DFT results

We ran rev-vdW-DF2 on Cl2 H1 In1 [P2_1/m, monoclinic] (remark: doubtful) and found that its unit cell dimension a is 4.331 Å.
We ran DFT (PBEsol) on LiYbO2 [R-3m] (remark: doubtful; 4f levels left out) and found that its calculated energy gap is 4.60 eV.
We ran DFT (PBEsol) on Ag1 Al1 Cd2 Se4 [P1, triclinic] (ordered, space group P1, 58% unlike pairs) and found that its cell volume per atom is 26.1 Å³ per atom.
When Cr2Fe [Fmmm] is calculated with MEAM (force field), the cell volume per atom is 11.9 Å³ per atom.
When P1 Rh1 S1 [Pmn2_1, orthorhombic] is calculated with PBEsol+DMFT, the largest paramagnetic-state d-shell local moment at long times is 0.000 μ_B and the max. instantaneous d moment is 1.175 μ_B.
When ZrTa2Fe3 [P4/mmm] (+2.4% biaxial strain in the (001) plane) is calculated with SCAN, the net magnetization is 0.39 μB per atom.
We ran BEEF-vdW on Cd5 Pb1 S4 Se2 [P3m1, trigonal] and found that its formation energy is -0.61 eV/atom.
We ran DFT (r2SCAN) on PtSSe [I212121] and found that its formation energy is 0.11 eV/atom.
When Mg4As2N [I4/mmm] is calculated with DFT (r2SCAN), the formation energy is -0.74 eV/atom.
We ran r²SCAN+rVV10 on Mo2 S5 Te3 W2 [P3m1, trigonal] (remark: doubtful: the gap is so narrow that the bands may be crossed or inverted) and found that its calculated energy gap is 0.05 eV.
When Al4NbGa3 [I4/mmm] is calculated with DFT (PBEsol), the calculated energy gap is 0.00 eV.
We ran r²SCAN+D3(BJ)-ATM on C2H2N2S2 [Pbca, orthorhombic] and found that its cell volume per atom is 14.2 Å³ per atom. In the lab, C2H2N2S2 (Pbca) shows a volume of 14.53 Å³/atom (296 K, diffraction).
We ran hybrid DFT (HSE06) on Cu2 Hf1 Mg1 Te4 [I-42m, tetragonal] (remark: doubtful) and found that its direction-averaged hole mass m_h (harmonic mean) is 0.553 m₀.
We ran DFT (r2SCAN) on In2 O4 Pb1 [Fd-3m, cubic] and found that its B_0 is 132 GPa.
When Cu2 Ta1 [I4/mmm, tetragonal] is calculated with MACE-MPA-0 (machine-learned potential), the lowest optical phonon frequency at Γ (imaginary shown as negative) is 108.6 cm^-1.
We ran B1WC on LuTiNO2 [Imma] and found that its calculated direct band gap is 1.340 eV and its median optical transition energy is 6.196 eV.
When Co1 Ru2 Ta1 [Pmm2, orthorhombic] is calculated with hybrid DFT (HSE06), the calculated energy gap is 0.00 eV.
We ran BLYP+D3(BJ) on Hg6 Mg1 Se5 Te2 [R3m, rhombohedral] (remark: doubtful: it includes the strain energy of another functional's geometry) and found that its formation energy is -0.33 eV/atom.
When Cd1 Hg2 S2 Se1 [R3m, rhombohedral] is calculated with vdW-DF-cx, the calculated energy gap is 0.00 eV.
We ran vdW-DF3-opt1 on CaAg2GeS4 [I-42m] (remark: doubtful: it includes the strain energy of another functional's geometry) and found that its formation energy is -0.78 eV/atom.
When Al2 As1 Ga3 P4 [R3m, rhombohedral] is calculated with hybrid DFT (HSE06), the calculated direct band gap is 2.290 eV.
We ran optB86b-vdW on GeSi6C [Amm2] (+0.75% uniaxial strain along [001]) and found that its calculated energy gap is 0.00 eV.
When C1 Ga1 Ni3 [Pm-3m, cubic] is calculated with DFT (PBEsol), the cell volume per atom is 10.4 Å³ per atom.
When lead disulfide [Pnma, orthorhombic] is calculated with DFT (PBEsol), the formation energy is -0.27 eV/atom.